Computed values

When the (11-20) surface of BaAg2Ga [R-3m] (4.6 Å film) is calculated with PBEsol, the work function is 3.14 eV.
We ran r2SCAN on the (101) L10 PdZn surface (t_film = 4.4 Å) and found that its work function is 4.57 eV.
When a (110) film of Al (about 7 Å thick) is calculated with PW91, the work function is 4.02 eV.
We ran WC on the (100) Mo2AsP surface [#31] (t_film = 9.8 Å) and found that its work function is 4.25 eV.
We ran PBEsol on the (001) rutile VO2 surface [#136] (t_film = 5.6 Å) and found that its work function is 4.80 eV. Experimentally, VO2 (P21/c) has a work function of 4.81 eV.
We ran r2SCAN on a (100)-oriented slab of TiNiSi2 (thickness ≈ 8 Å, indices referred to the ordered cell, Hf substituted for the outermost Ti) and found that its work function is 4.09 eV.
When the (11-20) InAlCO surface [#156] (t_film = 5.1 Å) is calculated with PBEsol, the work function is 4.33 eV.
We ran r2SCAN on a (11-20)-oriented slab of WC (thickness of about 9 Å, with substitution of the outermost C by As) and found that its work function is 5.02 eV.
When the (100) MnP-type ZrTe surface [#62] (t_film = 3.7 Å) is calculated with PBE, the work function is 4.34 eV.
We ran PBE on the (001) surface of Cr3Te4 [C2/m] (6.1 Å film) and found that its work function is 4.78 eV. When Cr3Te4 (C2/m) is measured, the work function is 5.49 eV (film, 7 nm, synchrotron photoemission).
We ran WC on the (10-10) surface of ZrN [P63/mmc] (5.5 Å film) and found that its work function is 3.47 eV. Experimentally, ZrN (Fm-3m) has a work function of 3.9 eV.
We ran HSE06+D3(BJ) on Cd(Sb) (5-fold site) in a sheet of Sb2S3 (Cd doping level: 12.5%) (remark: doubtful) and found that its work function is 5.74 eV.
When the (001) rock-salt ScN surface [#225] (t_film = 8.9 Å) is calculated with PBEsol, the work function is 3.56 eV.
When a (11-20) film of Si5C (about 7 Å thick ({110} on the underlying cubic axes), with Sn for the outermost Si) is calculated with PBE+D3, the work function is 4.19 eV.
When Cl(Se) (site 3 of 3) in a sheet of Ta2PdSe6 (Cl doping level: 16.7%) is calculated with PBEsol (remark: doubtful), the work function is 4.84 eV.
We ran LDA on the (100) surface of YRh2Si2 [I4/mmm] (8.0 Å film) and found that its work function is 4.21 eV.
We ran PBE+D3(BJ) on the (11-20) surface of GaInN2 [R-3m] (6.3 Å film) and found that its work function is 4.53 eV.
When the (010) Ta2W3 surface [#69] (t_film = 4.6 Å) is calculated with PBE, the work function is 4.66 eV.
When the (10-10) PdAuSn2 surface [#164] (t_film = 3.7 Å) is calculated with PBE, the work function is 4.33 eV.
We ran r2SCAN on the (100) TiMoGe2Si2 surface [#5] (t_film = 4.2 Å) and found that its work function is 4.64 eV.
We ran PBE on the (100) ZrTiSi2 surface [#31] (t_film = 7.5 Å) and found that its work function is 3.72 eV.
We ran PBEsol on the (010) IrPtSi2 surface [#11] (t_film = 3.6 Å) and found that its work function is 4.73 eV.
We ran PBEsol on the (11-20) RhCo surface [#187] (t_film = 3.9 Å) and found that its work function is 4.56 eV.
We ran PBEsol on the (010) PdNiGeSi surface [#26] (t_film = 17.8 Å) and found that its work function is 4.33 eV.